First-principles data

We ran PBEsol on Na2Pt [P6_3/mmc, No. 194] and found that its bulk modulus B0 is 34 GPa.

When ordered Al0.5In0.5N [P4/mmm, No. 123] is calculated with PET-MAD-S 1.6 (machine-learned potential), the bulk modulus B0 is 223 GPa.

We ran PET-OMat-S (machine-learned potential) on RbRe2O6 [Fd-3m, No. 227] and found that its bulk modulus B0 is 122 GPa.

We ran PBEsol on Na2BaNBr [P4/mmm, No. 123] (lattice fixed to that of Na2BaNI) and found that its bulk modulus B0 is 24 GPa.

When MgZnO2 [P3m1] is calculated with PBE, the bulk modulus B0 is 121 GPa.

When alpha-titanium [P6_3/mmc, No. 194] is calculated with PET-OMat-S (machine-learned potential), the bulk modulus B0 is 108 GPa. In experiments on Ti (P63/mmc), the bulk modulus is 108 GPa (polycrystal, annealed, commercial purity).

When AgBeSb [P6_3mc, No. 186] is calculated with PET-MAD-S 1.6 (machine-learned potential), the bulk modulus B0 is 56 GPa.

We ran MACE-MPA-0+D3(BJ) (machine-learned potential) on LaLuAl2O6 [P4/mmm, No. 123] and found that its bulk modulus B0 is 201 GPa.

We ran PBE on TiCo [Pm-3m, No. 221] (remark: not the ground state) and found that its bulk modulus B0 is 165 GPa. Experimentally, it has a bulk modulus of 154 GPa.

We ran PET-OMAD-S+D3(BJ) (machine-learned potential) on In4GaAs3Sb2 [Cm, No. 8] and found that its bulk modulus B0 is 54 GPa.

We ran r2SCAN on Ag (elemental silver) and found that its bulk modulus B0 is 104 GPa. As measured, it has a bulk modulus of 103.6 GPa (single crystal, from (C11+2C12)/3, ultrasonic).

We ran r2SCAN on RbO3Cl [R3m, No. 160] and found that its bulk modulus B0 is 20 GPa.

When InZrCN [P4/mmm, No. 123] is calculated with SevenNet-0 (machine-learned potential), the bulk modulus B0 is 207 GPa.

When Hf5Al2C3 [R-3m] is calculated with PET-OMAD-S (machine-learned potential), the bulk modulus B0 is 139 GPa.

When ZnGeSi2P4 [I-4] is calculated with MACE-MPA-0 (machine-learned potential) (remark: doubtful: it relaxed to a cell whose proportions differ from the given one's by over 8%), the bulk modulus B0 is 63 GPa.

When cotunnite-type strontium hydride [Pnma, No. 62] is calculated with PBEsol, the bulk modulus B0 is 41 GPa. Experiment gives SrH2 (P63/mmc) a bulk modulus of 42.4 GPa (extrapolated to zero pressure from above about 7 GPa, at room temperature, by x-ray diffraction under compression, on a powder).

When chalcopyrite magnesium silicon nitride is calculated with SevenNet-0 (machine-learned potential), the bulk modulus B0 is 173 GPa. In the lab, MgSiN2 (Pna21) shows a bulk modulus of 184 GPa (powder).

When TiTaN [Cmmm] is calculated with PET-OMat-S (machine-learned potential), the bulk modulus B0 is 238 GPa.

When SnGeSSe [R3m, No. 160] is calculated with PET-OMAD-S (machine-learned potential), the bulk modulus B0 is 45 GPa.

We ran PBE on PbSnO3 (lead metastannate) [Pm-3m, No. 221] (at a pressure of 20 GPa) and found that its bulk modulus B0 is 236 GPa.

We ran r2SCAN on rutile stannic oxide (starting from the Imma phase) and found that its bulk modulus B0 is 207 GPa. Experimentally, it has a bulk modulus of 218 GPa (rutile, K' assumed 7).

We ran LDA on In2PAs [P3m1] and found that its bulk modulus B0 is 63 GPa.

We ran CHGNet 0.3.0+D3(BJ) (machine-learned potential) on ordered ZnS0.5Se0.5 [R3m, No. 160] and found that its bulk modulus B0 is 85 GPa.

When LaY3Al8 [C2/m, No. 12] is calculated with PET-OMat-S (machine-learned potential), the bulk modulus B0 is 71 GPa.